Simulation summary

Within r²SCAN, Ta substituting for V (next to 4 Co, 6 Ga and 4 V) in V3Co2Ga2 [R-3m] (1 in 12) (remark: doubtful) is found to have a unit-cell parameter a of 4.163 Å, a cell parameter along the c axis of 17.92 Å, a ⟨dNN⟩ (dopant site, 14-fold coordination) of 2.768 Å and a volumetric strain based on volume per atom of 2.169 %.
rhombohedral mercury zinc telluride (HgZn5Te6) [R3] was studied in PBEsol, where its unit-cell parameter a equals 7.496 Å and its cell parameter along the c axis equals 21.37 Å.
orthorhombic strontium manganese nickel germanide (Sr2MnNi3Ge4) [C222] was studied in r²SCAN, where its unit-cell parameter a equals 5.937 Å, its b equals 5.946 Å and its cell parameter along the c axis equals 10.14 Å.
Sr8Pd5Au [I-4] was studied in r²SCAN, where its unit-cell parameter a equals 9.433 Å and its cell parameter along the c axis equals 9.376 Å.
Within r²SCAN, P substituting for Sn in orthorhombic CGeSiSn [I2_12_12_1] (substituted fraction x = 1/8) is found to have a unit-cell parameter a of 5.176 Å, a b of 5.335 Å, a cell parameter along the c axis of 10.12 Å, a ⟨dNN⟩ (dopant site, 2-fold coordination) of 1.894 Å and a volumetric strain based on volume per atom of -2.583 %.
Al substituting for Mg in orthorhombic CaMg2Rh intermetallic [Pnma] (substituted fraction x = 1/16) was studied in PBEsol, where its unit-cell parameter a equals 7.764 Å, its b equals 7.786 Å, its cell parameter along the c axis equals 5.615 Å, its ⟨dNN⟩ (dopant site, 12-fold coordination) equals 3.058 Å and its volumetric strain based on volume per atom equals -0.778 %.
Within r²SCAN, Sb substituting for Fe in L21 AlCo2Fe (substituted fraction x = 1/8) is found to have a unit-cell parameter a of 5.702 Å, a ⟨dNN⟩ (dopant site, 8-fold coordination) of 2.517 Å and a volumetric strain based on volume per atom of 2.321 %.
As substituting for P in rhombohedral potassium beryllium phosphide (K4BeP2) [R-3m] (substituted fraction x = 1/14) was studied in r²SCAN, where its unit-cell parameter a equals 5.577 Å, its cell parameter along the c axis equals 25.21 Å, its mean shortest interatomic distance from the doping site equals 2.074 Å and its volumetric strain based on volume per atom equals 0.487 %.
Within HSE06, monoclinic indium aluminum arsenide (InAl5As6) [C2] is found to have a unit-cell parameter a of 5.749 Å, a b of 17.24 Å and a cell parameter along the c axis of 5.750 Å.
Within r2SCAN+D3(BJ), 4H-S2Sn is found to have a unit-cell parameter a of 3.659 Å and a cell parameter along the c axis of 11.92 Å. Experiment gives it a = 3.645 Å (4H).
tetragonal ordered Sn0.0625Ge0.0625Si0.875 [I-4m2] was studied in PBEsol, where its unit-cell parameter a equals 7.799 Å and its cell parameter along the c axis equals 11.03 Å.
rhombohedral indium aluminum oxide (InAlO3) [R3c] was studied in HSE06, where its unit-cell parameter a equals 5.129 Å, its cell parameter along the c axis equals 13.35 Å, its volumetric mass density equals 6.216 g/cm³, its average nearest-neighbour interatomic distance equals 1.927 Å and its shortest nearest-neighbor distance equals 1.885 Å.
Bi substituting for S in tetragonal AsCu3S4 [I-42m] (substituted fraction x = 1/16) was studied in r²SCAN, where its unit-cell parameter a equals 5.299 Å, its cell parameter along the c axis equals 10.66 Å, its ⟨dNN⟩ (dopant site, 4-fold coordination) equals 2.657 Å and its volumetric strain based on volume per atom equals 3.192 %.
cubic Sc4Sn3 intermetallic [I-43d] was studied in r²SCAN, where its unit-cell parameter a equals 8.757 Å.
Within r²SCAN, orthorhombic ordered In0.25Ga0.75Sb [Pmm2] is found to have a unit-cell parameter a of 4.404 Å, a b of 8.824 Å and a cell parameter along the c axis of 6.245 Å.
Within HSE06, Zn substituting for Li (site 2 of 2) in tetragonal lithium calcium hafnium fluoride (Li2CaHfF8) [I-4] (substituted fraction x = 1/4) is found to have a unit-cell parameter a of 5.266 Å, a cell parameter along the c axis of 10.46 Å, a ⟨dNN⟩ (dopant site, 4-fold coordination) of 2.177 Å and a volumetric strain based on volume per atom of 5.079 %.
Cl substituting for O (site 2 of 2) in tetragonal magnesium bismuth oxide (MgBi2O6) [P4_2/mnm] (substituted fraction x = 1/24) was studied in r²SCAN, where its unit-cell parameter a equals 4.913 Å, its cell parameter along the c axis equals 9.900 Å, its ⟨dNN⟩ (dopant site, 3-fold coordination) equals 2.481 Å and its volumetric strain based on volume per atom equals 4.320 %.
Within r²SCAN, trigonal C2NTaTi2 [P-3m1] is found to have a unit-cell parameter a of 3.081 Å, a cell parameter along the c axis of 7.525 Å, a volumetric mass density of 8.448 g/cm³, an average nearest-neighbour interatomic distance of 2.162 Å and a shortest nearest-neighbor distance of 2.148 Å.
Sb substituting for S in 1T-PtS2 (8.33% Sb doping) was studied in r2SCAN+rVV10, where its unit-cell parameter a equals 3.616 Å, its cell parameter along the c axis equals 4.821 Å, its ⟨dNN⟩ (dopant site, 3-fold coordination) equals 2.609 Å and its volumetric strain based on volume per atom equals -2.542 %.
Rb substituting for K in cubic potassium yttrium ruthenium hydride (KYRuH6) [F-43m] (substituted fraction x = 1/8) was studied in r²SCAN, where its unit-cell parameter a equals 7.309 Å, its ⟨dNN⟩ (dopant site, 12-fold coordination) equals 2.635 Å and its volumetric strain based on volume per atom equals 0.956 %.
Within r²SCAN, Zr2AuC [P63/mmc] is found to have a unit-cell parameter a of 3.348 Å and a cell parameter along the c axis of 14.01 Å.
Within r²SCAN, Sc substituting for Ba (site 1 of 3) in Ba5Ta4O15 [P-3m1] (1 in 5) is found to have a unit-cell parameter a of 5.754 Å, a cell parameter along the c axis of 11.71 Å and a volumetric strain based on volume per atom of -2.095 %.
Y substituting for Ca in Ca2Pd3Ag [R-3m] (25% Y) was studied in r²SCAN, where its unit-cell parameter a equals 5.533 Å, its cell parameter along the c axis equals 13.15 Å, its ⟨dNN⟩ (dopant site, 16-fold coordination) equals 3.242 Å and its volumetric strain based on volume per atom equals -0.373 %.
S substituting for C in UB2C [R-3m] (1 in 6) was studied in PBEsol, where its unit-cell parameter a equals 6.562 Å, its cell parameter along the c axis equals 10.66 Å, its ⟨dNN⟩ (dopant site, 2-fold coordination) equals 1.827 Å and its volumetric strain based on volume per atom equals 3.269 %.
trigonal Al2Ge2O8Sr [P-3] was studied in r²SCAN, where its unit-cell parameter a equals 5.320 Å, its cell parameter along the c axis equals 7.770 Å, its volumetric mass density equals 3.617 g/cm³, its average nearest-neighbour interatomic distance equals 1.799 Å and its average distance from Al to its 4 nearest neighbors equals 1.751 Å.
Zn substituting for Al in tetragonal W2MoAl intermetallic [P4_2/mmc] (substituted fraction x = 1/8) was studied in r²SCAN, where its unit-cell parameter a equals 4.984 Å, its cell parameter along the c axis equals 4.915 Å, its ⟨dNN⟩ (dopant site, 12-fold coordination) equals 2.769 Å and its volumetric strain based on volume per atom equals -0.184 %.
Within r²SCAN, TaRu2 [I41/amd] is found to have a unit-cell parameter a of 3.851 Å, a cell parameter along the c axis of 24.20 Å, a volumetric mass density of 14.18 g/cm³, an average nearest-neighbour interatomic distance of 2.686 Å and a shortest nearest-neighbor distance of 2.666 Å.
Within r2SCAN+rVV10, orthorhombic CoC4N2H4Cl2 [Cmmm] is found to have a unit-cell parameter a of 7.006 Å, a b of 12.03 Å, a cell parameter along the c axis of 3.472 Å, a volumetric mass density of 2.382 g/cm³, an average nearest-neighbour interatomic distance of 1.407 Å and an average spacing between adjacent layers of 6.015 Å. As measured, it has a = 7.104, b = 12.001, c = 3.538 Å (180 K, diffraction, on the paper's own axes).
Hf substituting for Ta (14-fold site) in Ta4Mo3 [I4/mmm] (1 in 20) was studied in r²SCAN, where its unit-cell parameter a equals 3.230 Å, its cell parameter along the c axis equals 22.68 Å, its ⟨dNN⟩ (dopant site, 14-fold coordination) equals 3.021 Å and its volumetric strain based on volume per atom equals 0.527 %.
Within r²SCAN, orthorhombic ordered Ta0.5Nb0.5Mo [Cmm2] is found to have a unit-cell parameter a of 3.202 Å, a b of 4.629 Å, a cell parameter along the c axis of 9.027 Å, a volumetric mass density of 11.56 g/cm³, an average nearest-neighbour interatomic distance of 2.714 Å and a shortest nearest-neighbor distance of 2.670 Å.
rhombohedral Fe2CoNi2 intermetallic [R-3m] was studied in r²SCAN, where its unit-cell parameter a equals 2.510 Å, its cell parameter along the c axis equals 30.65 Å, its volumetric mass density equals 8.583 g/cm³, its average nearest-neighbour interatomic distance equals 2.485 Å and its shortest nearest-neighbor distance equals 2.479 Å.
In substituting for Ca in powellite (CaMoO4) (substituted fraction x = 1/4) was studied in r²SCAN, where its unit-cell parameter a equals 5.186 Å, its cell parameter along the c axis equals 11.29 Å, its ⟨dNN⟩ (dopant site, 8-fold coordination) equals 2.379 Å and its volumetric strain based on volume per atom equals -2.354 %.